Simulation summary

Within DFT-LDA, MoCu3Co2 (P-6m2, No. 187) (keeping the MoRu3Co2 lattice) is found to have a density of states within about 0.2 eV of the Fermi energy of 1.110 states/eV per atom, a spin polarisation of the electronic states near the Fermi level of -50.63 %, a maximum local spin moment of 1.619 μ_B and an orbital magnetic moment of the most magnetic element of 0.115 μ_B.
ordered Cd0.125Zn0.875S0.625Se0.375 (P3m1, No. 156) was studied in SevenNet-0 (machine-learned potential), where its V/N equals 22 Å³/atom.
Within DFT (r2SCAN), Fe13Ga3 (Amm2, No. 38) is found to have a lattice parameter a of 8.190 Å, a cell length b of 5.689 Å, a lattice parameter c of 8.298 Å, a D_calc of 8.032 g/cm³, an average distance from each atom to its closest neighbor of 2.472 Å and a min. Fe–1NN distance of 2.461 Å.
La3Y2GaO9 (P3m1, No. 156) was studied in hybrid DFT (HSE06), where its calculated direct band gap equals 2.697 eV.
Within PET-MAD-S 1.6 (machine-learned potential), SnGe3Se4 (Pmmm) is found to have a formation energy of -0.2 eV per atom.
coloradoite (mercury(II) telluride) ((110)-plane biaxial strain: -1%) was studied in Stillinger-Weber (force field), where its energy difference ΔE with respect to the unstrained lattice equals 1.341 meV per atom and its mean biaxial stress (tension positive) equals -0.639 GPa.
Within SevenNet-l3i5 (machine-learned potential), BaAl2GeO6 (R-3, No. 148) is found to have a formation energy of -2.6 eV per atom.
P (R-3m) (started as C2/m) was studied in rev-vdW-DF2, where its V/N equals 18 Å³/atom. Experiment gives P (Cmce) a volume of 19.03 Å³/atom (293 K, diffraction).
NpFe2 (Fd-3m, No. 227) was studied in PET-OMat-S (machine-learned potential), where its formation energy equals 0.1 eV per atom.
Within DFT (r2SCAN), Mn2Au4Ag3 (C2/m, No. 12) is found to have a formation energy of -0.2 eV per atom.
AgScTeS (I212121, No. 24) was studied in DFT-LDA, where its calculated electronic band gap equals 1.0 eV.
RbKOsO2F4 (Cm, No. 8) (at 4 gigapascals) was studied in SevenNet-l3i5 (machine-learned potential), where its V/N equals 15 Å³/atom.
sodium monoxide (Na2O) (Fd-3m, No. 227) was studied in r²SCAN0, where its V/N equals 41 Å³/atom. Experiment gives Na2O (Fm-3m) a volume of 14.25 Å³/atom (diffraction).
Within PET-OMat-S (machine-learned potential), CaYPd2As2 (P-3m1, No. 164) is found to have a Hill shear modulus of 25.75 GPa, a VRH Young's modulus of 69.56 GPa, an elastic modulus C11 of 151.1 GPa, an elastic modulus C12 of 109.2 GPa, an elastic modulus C13 of 41.80 GPa and an elastic modulus C33 of 82.66 GPa.
LaCe2Sn3Bi6 (C2/m, No. 12) (+3% strain applied along the [010] axis) was studied in MACE-MPA-0 (machine-learned potential), where its energy difference ΔE with respect to the unstrained lattice equals 1.045 meV per atom and its uniaxial tensile stress (negative in compression) equals 0.296 GPa.
C5BCl2MnO5 (Fdd2, No. 43) (at 1 gigapascals) was studied in optB88-vdW, where its m_e* equals 1.93 m₀.
Within RPA@r²SCAN, LaCuF4 (P4/mmm, No. 123) (remark: doubtful: it includes the strain energy of another functional's geometry) is found to have a formation energy of -3.1 eV per atom.
Within r²SCAN+rVV10, Al3AsSeS2 (Cm, No. 8) is found to have an avg. NN distance at the Al site (2 neighbors) of 2.304 Å.
ordered Sr0.25Ca0.75Po (Pm-3m, No. 221) was studied in hybrid DFT (HSE06), where its bulk modulus K equals 34 GPa.
Within PET-OMAD-S (machine-learned potential), Ta3GaC2 (P63/mmc, No. 194) is found to have a V/N of 13 Å³/atom.
Within optPBE-vdW, ordered Ge1.25Si1.75C (Pm, No. 6) (+1% strain applied along the [001] axis) is found to have a density of states within about 0.4 eV of the Fermi energy of 0.081 states/eV per atom.
ZrWCrC (P-6m2, No. 187) (keeping the ZrTaCrC lattice) was studied in PBEsol+DMFT, where its maximum dynamically screened moment of a d shell in the paramagnetic state equals 0.523 μ_B, its largest instantaneous d-shell moment m_inst equals 2.030 μ_B and its effective mass enhancement equals 1.260.
Within hybrid DFT (HSE06), ScNaV2O7 (C2, No. 5) is found to have a D_calc of 3.115 g/cm³, an average distance from each atom to its closest neighbor of 1.786 Å, a lattice parameter a of 7.262 Å, a cell length b of 8.718 Å, a lattice parameter c of 4.876 Å and a conventional unit cell angle β of 103.3 degrees.
Within DD-PBE0, digallium tetrabromide (GaBr2) (C2/m, No. 12) (at 1.5 gigapascals) is found to have a calculated electronic band gap of 3.8 eV.